| Crystal | Space group | System | Method | Calculated band gap [eV] | lab value |
|---|---|---|---|---|---|
| AlCdSbS | R3m | (11-20)-oriented surface, 10.6 Å film | HISS | 2.14 | - |
| InScYN3 | P4/nmm | - | DFT (r2SCAN) | 0.89 | - |
| Cu3Ag2 | - | (101)-oriented film, about 8 Å thick, with In for the outermost Ag | DFT (PBEsol) | 0.00 | - |
| InCuSc | P63/mmc | (11-20)-oriented surface, 9.0 Å film | r2SCAN+SOC | 0.00 | - |
| Al3CuNiPdZr3 | P-6 | - | hybrid DFT (HSE06) | 0.00 | - |
| Y3C2 | R-3m | (11-20)-oriented surface, 5.4 Å film | DFT (PBEsol) | 0.00 | - |
| Al2In3As4Sb | Imm2 | (0 1 0)-oriented surface, 4.3 Å film | hybrid DFT (HSE06) | 1.74 | - |
| V | Im-3m | (0 0 1)-oriented surface, 8.9 Å film | r2SCAN+rVV10 | 0.00 | bulk V (Im-3m): band gap 0 eV (a metal, no gap) |
| Zn4TaZr5 | P4/mmm | (1 1 0)-oriented surface, 7.1 Å film | DFT (PBEsol) | 0.00 | - |
| Rh4Ir | R-3m | - | hybrid DFT (HSE06) | 0.00 | - |
| Hf5Ru4Ni | P4/mmm | (110) surface, 9.0 Å film | hybrid DFT (HSE06) | 0.00 | - |
| AgSbTe2 | Fd-3m | (110) surface, 12.0 Å film | hybrid DFT (HSE06) | 0.65 | bulk AgSbTe2 (alloy, Fm-3m): band gap 0.3 eV (optical reflectance) |
| Sn4NiLa2 | Amm2 | - | hybrid DFT (HSE06) | 0.00 | - |
| ScRbTe2 | P63/mmc | (11-20)-oriented surface, 4.3 Å film | hybrid DFT (HSE06) | 2.65 | - |
| AlCuTi | P-6m2 | (11-20)-oriented surface, 8.4 Å film | hybrid DFT (HSE06) | 0.00 | - |
| NbRu2In | Fm-3m | - | DFT (r2SCAN) | 0.00 | - |
| InPd7 | - | (100)-oriented film, about 8 Å thick, with Cd for the outermost In | HISS | 0.00 | - |
| CsCNSe | Pnma | (010) surface, 15.9 Å film | hybrid DFT (HSE06) | 4.69 | - |
| SnBaS3 | Pnma | - | HSEsol | 1.62 | - |
| MgBa2F6 | P-3m1 | (10-10)-oriented surface, 5.0 Å film | hybrid DFT (HSE06) | 6.27 | - |
| IrYb | - | (110)-oriented film, about 12 Å thick, with Ag for the outermost Ir | HSE12 | 0.00 | - |
| AlIn2Te4 | I-42m | (1 0 1)-oriented surface, 5.7 Å film | hybrid DFT (HSE06) | 0.00 | - |
| LaPt2Zn4 | P42/mnm | - | WC | 0.00 | - |
| Ga3NiSr | I4mm | - | HSE12s | 0.00 | - |